Computed values

Ta2Se5 (Cmmm) by MACE-MPA-0 (machine-learned potential) -> volume per atom 28 Å³ per atom
TaNb4N5 (Amm2), +0.8% biaxial strain in the (001) plane by PET-MAD-S 1.6 (machine-learned potential) -> volume per atom 11 Å³ per atom
BiLaO6Sc2 (R32) by DFT (r2SCAN) -> volume per atom 13 Å³ per atom
NaMgNdHg (F-43m), +1% uniaxial strain along [001] by DFT (r2SCAN) (remark: not the ground state) -> volume per atom 28 Å³ per atom
GaInN2 (P-4m2), -2% (001) biaxial strain by DFT-PBEsol -> volume per atom 13 Å³ per atom
Si3Sn2 (R3m) by DFT-PBE -> volume per atom 26 Å³ per atom
O8RbV4 (Cm) by PBE+U -> volume per atom 12 Å³ per atom
CaNi5SrZn5 (Cmm2), ε_[100] = +3%, uniaxial by MACE-MPA-0 (machine-learned potential) -> volume per atom 16 Å³ per atom
CuO2Sn (P4mm) by DFT (LDA) -> volume per atom 15 Å³ per atom
Li2O6TaV (R3), ε_[0001] = +2%, uniaxial by MACE-MPA-0 (machine-learned potential) -> volume per atom 10 Å³ per atom
rock-salt OSr, ε_[001] = +2%, uniaxial by DFT-PBEsol -> volume per atom 17 Å³ per atom; vs measured: unstrained OSr (Fm-3m): volume 17.19 Å³/atom (298 K, diffraction)
I2PPbY (P-6m2), under 4 GPa by PET-OMAD-S+D3(BJ) (machine-learned potential) -> volume per atom 33 Å³ per atom
O4TaY (Cmmm) by DFT-PBEsol -> volume per atom 13 Å³ per atom; vs measured: O4TaY (P2/c): volume 12.25 Å³/atom (diffraction)
CSi5N8 (F-43m) by DFT-PBEsol -> volume per atom 8 Å³ per atom
AlGa2N3 (Immm), ε_[001] = +0.5%, uniaxial by CHGNet 0.3.0 (machine-learned potential) -> volume per atom 9 Å³ per atom
S5SeSn3 (P3m1) by SevenNet-l3i5+D3(BJ) (machine-learned potential) -> volume per atom 23 Å³ per atom
Si4TaTi (F222) by PET-OMat-S (machine-learned potential) -> volume per atom 14 Å³ per atom
NTi by AM05 -> volume per atom 9 Å³ per atom; vs measured: volume 9.49 Å³/atom (diffraction)
alpha-P2Zn3 by SevenNet-l3i5 (machine-learned potential) -> volume per atom 19 Å³ per atom; vs measured: volume 18.59 Å³/atom (diffraction)
B2Co3Zr (P6/mmm), ε_[11-20] = +2%, uniaxial by PET-OMAD-S (machine-learned potential) -> volume per atom 10 Å³ per atom; vs measured: unstrained B2Co3Zr (P6/mmm): volume 10.39 Å³/atom (diffraction)
Ba2MnO6Zr (Fm-3m) by PBE+U -> volume per atom 14 Å³ per atom
rock-salt LaAs (Fm-3m), at 1 GPa by MACE-MPA-0 (machine-learned potential) -> volume per atom 29 Å³ per atom; vs measured: LaAs (Fm-3m) at ambient pressure: volume 29.09 Å³/atom (diffraction)
Ga (Cmce), -3% biaxial strain in the (001) plane by DFT-PBEsol -> volume per atom 19 Å³ per atom; vs measured: unstrained Ga (Cmce): volume 19.59 Å³/atom (diffraction)
O6SnSrZr2 (P4/mmm), under 4 GPa by PET-OMAD-S (machine-learned potential) -> volume per atom 14 Å³ per atom
2H-AlCuO2 (P63/mmc), -1.2% (0001) biaxial strain by rigid-ion Morse (force field) -> volume per atom 10 Å³ per atom; vs measured: unstrained AlCuO2 (P63/mmc): volume 9.99 Å³/atom (diffraction)
I6Rb3Sc (Fm-3m) by SevenNet-0 (machine-learned potential) -> volume per atom 52 Å³ per atom
GaGdMg (P-62m) by DFT-PBEsol -> volume per atom 22 Å³ per atom
MoNbW (P3m1), -3% (0001) biaxial strain by SCAN -> volume per atom 16 Å³ per atom
Ga2S4Zn (Ama2) by DFT-PBE -> volume per atom 22 Å³ per atom
In4S2SeTe (P3m1) by PBE+D3(BJ) -> volume per atom 29 Å³ per atom
cubic double perovskite Ba2NbO6Y, -0.75% (001) biaxial strain by DFT (r2SCAN) -> volume per atom 15 Å³ per atom; vs measured: unstrained Ba2NbO6Y (Fm-3m): volume 14.99 Å³/atom (diffraction)
spinel Ge3N4 by PBE+D3 -> volume per atom 10 Å³ per atom